{"formula": "Ti₃AlC₂", "sg": "#194", "case": "substitutional Pb impurity at the Ti site (PbTi) (6-fold site), substitution level 1/24", "xc": "PBEsol", "density of electronic states g(E) within roughly 0.4 eV on either side of the Fermi level [states/eV per atom]": 0.309}
{"formula": "HfTiO", "sg": "#10", "xc": "PBEsol", "cell volume per atom [Å³ per atom]": 13.5}
{"formula": "CuPtF₆", "sg": "#2", "case": "substitutional Sb impurity at the Cu site (SbCu) (site 1 of 2), substitution level 1/6", "xc": "HSE06", "remark": "doubtful: the k-mesh, or the interpolation on it, may be too coarse", "calculated highest occupied to lowest unoccupied eigenvalue gap [eV]": 0.081}
{"formula": "MnCo4Al5", "sg": "P4/mmm", "case": "(110) surface, 4.0 Å film", "xc": "PBEsol+SOC", "work function φ [eV]": 4.74}
{"formula": "LaSO", "sg": "Cmce", "case": "(110) surface, 10.7 Å film", "xc": "CHGNet 0.3.0 (machine-learned potential)", "surface formation energy [J/m^2]": 0.53}
{"formula": "AgInTe₂", "sg": "#122", "xc": "r2SCAN+rVV10", "calculated largest gap near E_F [eV]": 0.521, "calculated highest occupied to lowest unoccupied eigenvalue gap [eV]": 0.521, "experiment": "band gap 1.04 eV"}
{"formula": "TaCo₂Al₅", "sg": "#139", "case": "(100) facet, 3.9 Å thick", "xc": "r2SCAN+rVV10", "density of electronic states g(E) within roughly 0.2 eV on either side of the Fermi level [states/eV per atom]": 0.608, "spin polarisation near the Fermi level [%]": -21.42, "largest on-site spin moment [μB]": 1.339}
{"formula": "Sc3In3Ga2N8", "sg": "C2/m", "case": "neutral N vacancy (site 1 of 5), 48-atom cell", "xc": "r2SCAN", "calculated largest gap near E_F [eV]": 1.310, "calculated highest occupied to lowest unoccupied eigenvalue gap [eV]": 0.000}
{"formula": "Co2PtNi2", "case": "(001) film, about 8 Å thick ({110} on the underlying tetragonal axes), with Pd for the outermost Co", "xc": "HSE06", "remark": "doubtful", "work function φ [eV]": 4.20}
{"formula": "HfRu₂Ge", "sg": "#225", "case": "(110) facet, 4.4 Å thick", "xc": "r2SCAN", "surface formation energy [J/m^2]": 2.05}
{"formula": "TiCoAl₅", "sg": "#123", "case": "neutral Ti monovacancy (VTi), 28-site supercell", "xc": "PBEsol", "density of electronic states g(E) within roughly 0.4 eV on either side of the Fermi level [states/eV per atom]": 0.393}
{"formula": "K₂OsO₂Cl₄", "sg": "#139", "case": "substitutional Te impurity at the Cl site (TeCl), substitution level 1/16", "xc": "r2SCAN+D3(BJ)", "calculated largest gap near E_F [eV]": 0.916, "calculated highest occupied to lowest unoccupied eigenvalue gap [eV]": 0.916}
{"formula": "CdZn₂SSe₂", "sg": "#119", "case": "neutral Zn antisite on the Cd site (ZnCd), 30-site supercell", "xc": "PBEsol+D3", "calculated largest gap near E_F [eV]": 1.181, "calculated highest occupied to lowest unoccupied eigenvalue gap [eV]": 1.181}
{"formula": "In4Ga4P7As", "sg": "Cm", "case": "Pb substituting for In (site 1 of 4), 1 in 12", "xc": "r2SCAN", "remark": "doubtful", "ΔE_sub [eV]": 1.85}
{"formula": "Ca₅MnSe₆", "sg": "#12", "case": "neutral interstitial Se (Seᵢ), 36-site supercell", "xc": "r2SCAN+rVV10", "net spin magnetic moment per cell [μB]": 15, "largest on-site spin moment [μB]": 4.616}
{"formula": "Sr₂Pt₄Zn₃In", "sg": "#115", "xc": "r2SCAN+D3(BJ)-ATM", "density of electronic states g(E) within roughly 0.4 eV on either side of the Fermi level [states/eV per atom]": 0.335}
{"formula": "Cd2TeSe", "sg": "Pmc21", "xc": "PBEsol", "CBM effective mass [m_e]": 0.05}
{"formula": "AlBP₂", "sg": "#31", "case": "neutral interstitial Al (Alᵢ), 32-site supercell", "xc": "r2SCAN", "maximum host-atom displacement Δr_max [angstrom]": 3.240}
{"formula": "BaNi₃", "sg": "#166", "case": "(112̄0) facet, 12.2 Å thick", "xc": "r2SCAN+rVV10", "density of electronic states g(E) within roughly 0.2 eV on either side of the Fermi level [states/eV per atom]": 1.057}
{"formula": "Hf₂ZrTi₂S₁₀", "sg": "#164", "case": "neutral F interstitial defect (Fᵢ), 45-site supercell, all Δμ = 0 relative to the elemental phases", "xc": "LDA", "remark": "doubtful: it includes the strain energy of another functional's geometry", "formation enthalpy [eV]": -1.86}
{"formula": "BaBi₂", "sg": "#141", "xc": "MACE-MPA-0 (machine-learned potential)", "cell volume per atom [Å³ per atom]": 37.4}
{"formula": "Au₂Zn₂Al", "sg": "#13", "case": "substitutional Ge impurity at the Al site (GeAl), substitution level 1/6", "xc": "PBEsol", "ΔE_sub [eV]": 0.91}
{"formula": "Ga2Al4As3Sb3", "sg": "Pm", "case": "neutral As vacancy (site 2 of 3), 24-atom cell", "xc": "LDA", "remark": "doubtful", "net spin magnetic moment per cell [μB]": 0.001, "largest on-site spin moment [μB]": 0.000}
{"formula": "ZnHgSeTe", "sg": "#5", "xc": "Stillinger-Weber (force field)", "cell volume per atom [Å³ per atom]": 28.1}